Computed values

Formula  Symmetry  Case  Theory  Remark  Atomic volume [Å³ per atom]  experimental value
LuZrN2  R-3m  -  MS0  -  12.5  -
YSc$_2$InN  P4/mmm  uniaxial strain ε = +0.75% along [110]  LDA  -  18.2  -
AcScWO$_6$  P312  -  optB88-vdW  -  14.6  -
WRu$_2$Zn  Fm-3m  under an applied pressure of 7.5 GPa  r2SCAN  -  13.7  -
A15 niobium-tin  -  uniaxial strain ε = +1.6% along [001]  MACE-MPA-0 (machine-learned potential)  -  19.2  unstrained Nb3Sn (Pm-3n): volume 18.33 Å³/atom (diffraction)
Ba3Sc4O9  R-3  +3% biaxial strain in the (11-20) plane  PET-MAD-S 1.6 (machine-learned potential)  -  15.0  -
AgCuAlTe3  P1  -  r2SCAN  -  28.6  -
Cd$_2$OS  Cm  -  r2SCAN  -  20.1  -
TlPbBr$_3$  R3c  -  LDA  -  35.5  -
InGa2AlP4  Amm2  -  r2SCAN  -  21.6  -
VCrB$_2$  Amm2  -  r2SCAN+rVV10  -  8.5  -
Ru$_2$PtCuAl$_4$  C222  -  r2SCAN  -  13.6  -
CdMgSSe  P-4m2  -  PBEsol  -  25.3  -
Y$_2$Co$_3$Al  R-3m  -  vdW-DF3-opt1  -  15.4  -
ordered La$_2$GaSi$_{1.5}$Ge$_{1.5}$  C2  -  r2SCAN  -  23.0  -
AgPt$_2$Zn  I-4m2  -  HSE03  -  15.5  -
BaSrSnO$_4$  Cmcm  -  rigid-ion Morse (force field)  -  15.7  -
SrMg$_2$PAs  I4mm  -  r2SCAN  -  23.5  -
BaCa$_2$P$_2$  P-3m1  uniaxial strain ε = +3% along [11-20]  HSE06  -  31.2  -
Li$_2$CuBi  F-43m  -  r2SCAN+D4  -  16.7  -
KMg$_3$ZnPAs$_2$  Pmm2  -  r2SCAN  -  23.7  -
K$_2$BeO$_2$  I4/mmm  -  r2SCAN  -  18.1  -
Ti$_2$PtNiGe$_2$  R3m  uniaxial strain ε = +1% along [0001]  PBEsol  -  16.0  -
Ca2ScRuO6  Fm-3m, #225  -  MACE-MPA-0 (machine-learned potential)  not the ground state  12.7  -
cubic strontium chloride  -  uniaxial strain ε = -2.4% along [110]  rev-vdW-DF2  -  28.4  unstrained SrCl2 (Fm-3m): volume 28.23 Å³/atom (diffraction)
BeZnSi$_2$Sb$_4$  I-4  -  HSE06  -  25.9  -
Cd4Zn2Se2Te3S  P1  +1% biaxial strain in the (100) plane  Stillinger-Weber (force field)  -  28.7  -
scheelite-type scandium vanadate  I4$_1$/a  +1.5% biaxial strain parallel to (001)  SG4  -  10.5  unstrained ScVO4 (I41/amd): volume 11.72 Å³/atom (diffraction)
NaIrTe$_2$  P6$_3$/mmc  -1.5% biaxial strain parallel to (0001)  PBE0  -  25.5  -
Pb$_5$GeSe$_6$  C2/m  -  r2SCAN  -  28.3  -
Na$_2$PdF$_3$Br  Amm2  -  SevenNet-0 (machine-learned potential)  -  16.7  -
ordered Hg$_{0.2}$Cd$_{0.8}$S$_{0.2}$Se$_{0.8}$  R3m  -  r2SCAN+rVV10  -  27.8  -